Calculated properties

We ran r²SCAN on LiBH3 [C2/m] and found that its theoretical density is 0.95 g/cm³, its energy relative to the most stable decomposition products is 10 meV/atom and its atomisation energy per atom is 3.33 eV/atom.
When ScSbTe [Pnma] is calculated with vdW-DF-cx, the formation energy from the elements is -0.92 eV/atom.
We ran r²SCAN on ordered In0.5Al0.5N [Pmc2_1] and found that its bulk modulus B is 172 GPa.
We ran r²SCAN on CuCd2InSe4 [Cm] and found that its bulk modulus B is 53 GPa.
When Cd2PbCl6 [P-31m] is calculated with AFQMC on cohesion (against r2SCAN+rVV10), the auxiliary-field quantum Monte Carlo correction to the cohesive energy is -0.04 eV/atom.
Experimentally, CrHoO3 (Pnma) has a band gap of 3.26 eV (orthorhombic GdFeO3-type perovskite, powder, 300 K, UV-Vis-NIR absorption). We ran HSE on orthorhombic CrHoO3 (remark: 4f levels left out) and found that its calculated bandgap is 4.43 eV.
Experiment gives ScNdO3 (Pnma) a band gap of 5.52 eV (film, ellipsometry). When ScNdO3 [Pnma] is calculated with HSE (remark: 4f levels left out), the calculated lowest direct bandgap is 6.15 eV.
We ran r²SCAN on PtFe2 [I4/mmm] and found that its magnetization M is 2.14 Bohr magnetons per atom.